{"compound": "Y6AsPS4", "space_group": "C2/m", "method": "PET-OMat-S (machine-learned potential)", "average volume per atom [A^3/atom]": 22.0}
{"compound": "orthorhombic Al3BN3P", "space_group": "Amm2", "method": "r2SCAN meta-GGA", "average volume per atom [A^3/atom]": 11.1}
{"compound": "rhombohedral SSn2Te", "space_group": "R-3m", "method": "HSE06 hybrid DFT", "average volume per atom [A^3/atom]": 28.1}
{"compound": "Li2GaBS4", "space_group": "I-4", "method": "PBEsol+D3(BJ)", "average volume per atom [A^3/atom]": 16.5}
{"compound": "tetragonal Cu2Mg3Rh", "space_group": "P4/mmm", "method": "DFT (PBEsol)", "average volume per atom [A^3/atom]": 15.0}
{"compound": "monoclinic Cs2MoO2S2", "space_group": "C2/c", "method": "DFT-LDA", "remark": "doubtful: it relaxed to a cell whose proportions differ from the given one's by over 8%", "average volume per atom [A^3/atom]": 25.3}
{"compound": "rhombohedral As3B7P2Sb2", "space_group": "R3m", "system": "+2.4% isotropic strain within the (11-20) plane", "method": "HSE06 hybrid DFT", "average volume per atom [A^3/atom]": 14.8}
{"compound": "rhombohedral BaSSeSr", "space_group": "R3m", "method": "HSE06 hybrid DFT", "average volume per atom [A^3/atom]": 31.8}
{"compound": "tetragonal BeCdO2", "space_group": "I-42d", "system": "external pressure of 3 GPa", "method": "CHGNet 0.3.0 (machine-learned potential)", "average volume per atom [A^3/atom]": 10.5}
{"compound": "trigonal Ba3HfO9Sn2", "space_group": "P-3m1", "method": "vdW-DF-cx", "average volume per atom [A^3/atom]": 14.5}
{"compound": "hexagonal AlMo", "space_group": "P63/mmc", "method": "DFT (PBEsol)", "average volume per atom [A^3/atom]": 15.2}
{"compound": "tetragonal BPSi2", "space_group": "I-42d", "method": "DFT (PBEsol)", "average volume per atom [A^3/atom]": 15.1}
{"compound": "YZrP2", "space_group": "P4/mmm", "method": "vdW-DF-cx", "average volume per atom [A^3/atom]": 20.0}
{"compound": "trigonal SSb", "space_group": "P-3m1", "method": "rVV10", "average volume per atom [A^3/atom]": 26.4}
{"compound": "3R-GaSe", "system": "-2% [1-100] uniaxial strain", "method": "r²SCAN+D3(BJ)", "average volume per atom [A^3/atom]": 24.3, "experiment": "unstrained GaSe (P63/mmc): volume = 24.24 Å³/atom (diffraction)"}
{"compound": "rhombohedral As3Ga5N2", "space_group": "R3m", "method": "PET-MAD-S 1.6 (machine-learned potential)", "average volume per atom [A^3/atom]": 17.9}